InPd2SnBi (C2/m) | SOGGA | energy of formation -0.4 eV per atom
CsRbTe3 (Cmc21) | DFT-r2SCAN | energy of formation -0.9 eV per atom
Cu2ZnO4 (Fd-3m) | DFT-PBEsol | energy of formation -0.7 eV per atom
V8Au (I4/mmm) | PET-OMat-S (machine-learned potential) | energy of formation 0.0 eV per atom
YGe3 (Cmcm) | DFT-HSE06 (remark: doubtful: it includes the strain energy of another functional's geometry) | energy of formation -0.5 eV per atom
In4AlAs3Sb2 (Cm) | DFT-r2SCAN | energy of formation -0.3 eV per atom
SnC2Si5 (P-42m) | DFT-HSE06 (remark: doubtful: it includes the strain energy of another functional's geometry) | energy of formation 0.5 eV per atom
ScAgHfSe4 (Imma) | DFT-HSE06 | energy of formation -1.4 eV per atom
VPd2Au2 (I4/mmm) | MS-B86bl (remark: doubtful: it includes the strain energy of another functional's geometry) | energy of formation -0.2 eV per atom
Ba8Zn3HgO12 (P1) | DFT-r2SCAN | energy of formation -2.4 eV per atom
TaNb2Mo3 (Amm2) | r²SCAN+SOC (remark: doubtful: it includes the strain energy of another functional's geometry) | energy of formation -0.1 eV per atom
ZrTiNbN3 (C2/c) | DFT-HSE06 (remark: doubtful: it includes the strain energy of another functional's geometry) | energy of formation -1.6 eV per atom
Ga3N2P (P3m1) | DFT-r2SCAN | energy of formation -0.3 eV per atom
Mg2AlGa3Ge2N8 (Cm) | PET-OMAD-S (machine-learned potential) | energy of formation -0.6 eV per atom
Hf2ZrS4Se2 (Cm), 2D form, layer number N = 1 | r²SCAN+rVV10 (remark: doubtful: it includes the strain energy of another functional's geometry) | energy of formation -1.7 eV per atom
RbGaPH (P3m1) | DFT-PBEsol | energy of formation -0.4 eV per atom
BaPd2Au (R-3m) | MS-B86bl (remark: doubtful: it includes the strain energy of another functional's geometry) | energy of formation -0.5 eV per atom
Zr2ScFe2Cu (I4mm) | SevenNet-0 (machine-learned potential) | energy of formation -0.2 eV per atom
BaCrP2O7 (P-1) | DFT-HSE06 | energy of formation -2.7 eV per atom
BaAl2S4 (I422) | DFT (LDA) (remark: doubtful: it includes the strain energy of another functional's geometry) | energy of formation -1.6 eV per atom
MgAsP (Pna21) | DFT-PBEsol | energy of formation -0.3 eV per atom
Sr3Al2Sn4 (C2/m) | DFT-r2SCAN | energy of formation -0.6 eV per atom
Ti6Ni7Al16 (Fm-3m) | DFT-r2SCAN | energy of formation -0.6 eV per atom
Y5Bi4Te (I4/m) | DFT-HSE06 (remark: doubtful: it includes the strain energy of another functional's geometry) | energy of formation -1.3 eV per atom
Au2CuSn (R3m) | r²SCAN+SOC (remark: doubtful: it includes the strain energy of another functional's geometry) | energy of formation 0.0 eV per atom
CoAg2Cu (R3m) | r²SCAN+rVV10 (remark: doubtful: it includes the strain energy of another functional's geometry) | energy of formation 0.2 eV per atom
ZrSnS4 (Pmc21), 2D form, layer number N = 1 | rVV10 | energy of formation -0.9 eV per atom
ZrIrAs (Imm2) | mBEEF (remark: doubtful: it includes the strain energy of another functional's geometry) | energy of formation -1.0 eV per atom
Pd6AgAl2 (Fmmm) | DFT-r2SCAN | energy of formation -0.5 eV per atom
Ag3AuSe2 (I4132) | DFT-HSE06 (remark: doubtful: it includes the strain energy of another functional's geometry) | energy of formation -0.2 eV per atom [experimental value: formation enthalpy = -77.17 kJ/mol, or -0.1333 eV/atom (powder, 298.15 K, EMF of solid-state galvanic cells)]
CoPt2 (I41/amd) | MACE-MPA-0 (machine-learned potential) | energy of formation -0.1 eV per atom
HfTiNbTe6 (Cm) | DFT (LDA) (remark: doubtful: it includes the strain energy of another functional's geometry) | energy of formation -0.6 eV per atom